Computed values

ordered AlP0.2Sb0.8 [R3m], (11-20) surface, 4.3 Å thin film / PET-OMAD-S+D3(BJ) (machine-learned potential) / surface energy per unit area 0.8 J/m^2
Fe1 Zn2 [I4_1/amd] / r2SCAN meta-GGA / magnetic moment per atom 0.9 μB/atom
TiTa2Ge3Si3 [C2], (001) surface, 20.0 Å film / r2SCAN+rVV10 (remark: doubtful: it includes the strain energy of another functional's geometry) / surface energy per unit area 2.5 J/m^2
Ca3 N3 Ni4 Si4 [I4/mmm], Al-for-Si substitution (site 1 of 2), 12.5% Al-doped / r2SCAN meta-GGA / density of electronic states g(E) within roughly 0.4 eV on either side of the Fermi level 0.246 states/eV per atom
vacancy-ordered double perovskite Rb2PdBr6 / DFT-LDA / calculated min. direct gap 0.591 eV
C4 Co1 Hg1 N4 S4 [C2], neutral Co self-interstitial, 28-site supercell / r2SCAN meta-GGA / net spin magnetisation per cell 7 μB / highest spin magnetic moment among all atomic sites 2.487 μB
cotunnite HfO2 [Pnma], Cu-for-Hf substitution, sublattice concentration 1/16 / MACE-MPA-0 (machine-learned potential) / substitution energy E_sub 11.2 eV
Pd3 Rh1 Zr8 [P4/mmm], Pt-for-Pd substitution (site 2 of 2), sublattice concentration 1/12 / r2SCAN meta-GGA / density of electronic states g(E) within roughly 0.4 eV on either side of the Fermi level 0.704 states/eV per atom
Al1 Ge1 Ta4 [I422] / HSE06 hybrid DFT / density of electronic states g(E) within roughly 0.4 eV on either side of the Fermi level 0.452 states/eV per atom
Pb2 S1 Se2 Sn1 [P-3m1], (11-20) surface, 8.5 Å thin film / DFT-LDA / ionisation energy 4.6 eV
MoVS4, sheet / r2SCAN meta-GGA / length of lattice vector a 3.185 angstrom / unit-cell parameter b 5.537 angstrom / height difference Δz between the highest and lowest atoms 3.022 angstrom
RuSn5Pb3 [P-62m] / HISS / calculated E_gap 0.0 eV
B1 C4 Cs1 N4 [I4_1/a] / r2SCAN meta-GGA / length of lattice vector a 7.350 angstrom / cell parameter along the c axis 15.20 angstrom [expt.: a = 7.3, c = 15.34 Å (293 K, diffraction)]
Mn2CoAl [F-43m], W substituting for Co, 12.5% W / PBEsol+DMFT / largest paramagnetic-state d-shell local moment at long times 3.240 μB / maximum instantaneous local moment of a d shell 3.475 μB
As5 Cu6 Sr2 [I4/mmm], (101) surface, 4.1 Å thin film / rev-vdW-DF2 / E_vac − EF 3.9 eV
Cs2 H6 Ir1 K1 [Fm-3m], neutral K on the Cs site, 40-atom simulation cell, with respect to the elemental phases / SCAN (remark: doubtful: it includes the strain energy of another functional's geometry) / ΔEf 0.1 eV
Ga1 La3 Si1 [P2_1/m] / r2SCAN meta-GGA (remark: doubtful: it includes the strain energy of another functional's geometry) / ΔEf -0.6 eV/atom
TiCr2 [Fd-3m], Ta substituting for Ti, 1 in 8 / AM05 / density of electronic states g(E) within roughly 0.4 eV on either side of the Fermi level 0.641 states/eV per atom
B2 NiMn [Pm-3m], Ge-for-Mn substitution, sublattice concentration 1/16 / PBEsol+DMFT / largest paramagnetic-state d-shell local moment at long times 3.654 μB / maximum instantaneous local moment of a d shell 3.784 μB
Ca2 Lu1 O6 Sb1 [R-3], neutral Ca-site vacancy, 40-atom simulation cell, with respect to the elemental phases / r2SCAN meta-GGA / ΔEf 9.7 eV
ordered SnS1.5Se0.5, two-dimensional crystal / HSE06 hybrid DFT / ionisation energy 7.1 eV
ordered Rb0.5K0.5C [Pnma], (010) surface, 5.7 Å thin film / r2SCAN+D3(BJ)-ATM / surface energy per unit area 0.3 J/m^2
Hf4AuGeC2 [Amm2] / r2SCAN meta-GGA / length of lattice vector a 13.72 angstrom / unit-cell parameter b 3.294 angstrom / cell parameter along the c axis 5.703 angstrom / crystallographic density Dx 12.98 g/cm^3 / mean nearest-neighbor separation 2.429 angstrom / mean interatomic distance between germanium and its 6 nearest neighbouring atoms 2.845 angstrom
ordered Mg0.5Zn0.5LaSn [Immm] / r2SCAN+SOC / mean atomic volume 28 Å³/atom